Simulation summary

[rev-vdW-DF2] Sb2O5 (space group C2/c): calculated minimum vertical gap between the valence and conduction bands = 0.66 eV
[HSE06 with spin-orbit coupling] CdSb-type AsZn, on the r2SCAN structure: calculated minimum vertical gap between the valence and conduction bands = 1.39 eV
[PBE+U] kagome-staircase Ni₃O₈V₂: calculated minimum vertical gap between the valence and conduction bands = 2.95 eV [measured: band gap = 2.29 eV (Kagome staircase, single crystal, 300 K, optical absorption)]
[CAM-B3LYP] Ba₅O₁₅Ta₄ (space group P3̄m1), on the r2SCAN structure: calculated minimum vertical gap between the valence and conduction bands = 7.66 eV
[GLLB-SC] calcite-type BGaO₃ (space group R3̄c), on the r2SCAN structure: calculated minimum vertical gap between the valence and conduction bands = 6.83 eV
[LC-ωPBE] AgCl₆Cs₂Sb double perovskite, on the r2SCAN+rVV10 structure: calculated minimum vertical gap between the valence and conduction bands = 7.86 eV
[r²SCANh] trigonal Bi₂Br₉Cs₃, on the r2SCAN+rVV10 structure: calculated minimum vertical gap between the valence and conduction bands = 3.28 eV [measured: optical gap = 2.6 eV (trigonal layered perovskite derivative, powder, UV-vis diffuse reflectance)]
[G0W0@PBE] NaSmP2S6 (space group P21/c), on the r2SCAN structure (remark: 4f levels left out): calculated minimum vertical gap between the valence and conduction bands = 4.32 eV
[DD-r²SCANH with spin-orbit coupling] RbY(TeO3)2 (space group Pnma), on the r2SCAN structure: calculated minimum vertical gap between the valence and conduction bands = 5.60 eV
[HSE06 hybrid DFT] FeGeH₆O₆ (space group P1): calculated minimum vertical gap between the valence and conduction bands = 3.48 eV
[optB86b-vdW] CaN₂Zn₂ (space group P3̄m1): calculated minimum vertical gap between the valence and conduction bands = 0.77 eV [measured: band gap = 1.9 eV (crystalline CaN2Zn2, powder, 300 K, optical absorption)]
[r²SCANh] AsSe₃Tl₃ (space group R3m): calculated minimum vertical gap between the valence and conduction bands = 1.46 eV [measured: band gap = 1.3 eV]
[B3LYP] cubic O₃Sc₂: calculated minimum vertical gap between the valence and conduction bands = 5.93 eV [measured: band gap = 5.9 eV (single crystal)]
[revPBE] orthorhombic SSn (space group Pnma): calculated minimum vertical gap between the valence and conduction bands = 1.45 eV [measured: smallest direct gap = 1.3 eV (alpha-SSn, orthorhombic Pnma, single crystal, 300 K, spectroscopic ellipsometry)]
[an optimally tuned hybrid with spin-orbit coupling] demicheleite-(I) (BiSI) (space group Pnma), on the r2SCAN+rVV10 structure: calculated minimum vertical gap between the valence and conduction bands = 1.95 eV [measured: smallest direct gap = 1.63 eV (room-temperature photoluminescence peak)]
[DD-RSH-CAM with spin-orbit coupling] Mg₃N₄SiSr (space group I4₁/a), on the r2SCAN structure: calculated minimum vertical gap between the valence and conduction bands = 4.76 eV
[revTPSS] CuSiO3·H2O (space group R-3): calculated minimum vertical gap between the valence and conduction bands = 1.19 eV [measured: band gap = 3.8 eV (rhombohedral dioptase, hexahydrate, powder, 300 K, UV-VIS reflectance)]
[HSEsol] K₂Mn(SO₄)₂·2H₂O (space group P1̄): calculated minimum vertical gap between the valence and conduction bands = 5.91 eV
[r²SCANh] rock-salt SnTe (space group Fm3̄m), on the r2SCAN structure: calculated minimum vertical gap between the valence and conduction bands = 0.40 eV [measured: band gap = 0.18 eV (NaCl type, at L)]
[DD-r²SCANH with spin-orbit coupling] Bi12TiO20 (space group I23), on the r2SCAN structure: calculated minimum vertical gap between the valence and conduction bands = 3.99 eV
[r²SCAN0] wurtzite-stannite Cu₂S₄SiZn: calculated minimum vertical gap between the valence and conduction bands = 3.69 eV [measured: smallest direct gap = 3.39 eV (wurtz-stannite, single crystal, E perpendicular to c, extrapolated to 0 K, piezoreflectance)]
[HSE06 hybrid DFT] tetragonal LaOCl (space group P4/nmm): calculated minimum vertical gap between the valence and conduction bands = 5.76 eV
[an optimally tuned hybrid with spin-orbit coupling] tetragonal BiClO (space group P4/nmm), on the r2SCAN+rVV10 structure: calculated minimum vertical gap between the valence and conduction bands = 4.45 eV [measured: smallest direct gap = 3.5 eV (298 K, optical absorption)]
[RPBE] CdCu₂S₄Si (space group Pmn2₁): calculated minimum vertical gap between the valence and conduction bands = 0.90 eV [measured: band gap = 2.45 eV (orthorhombic)]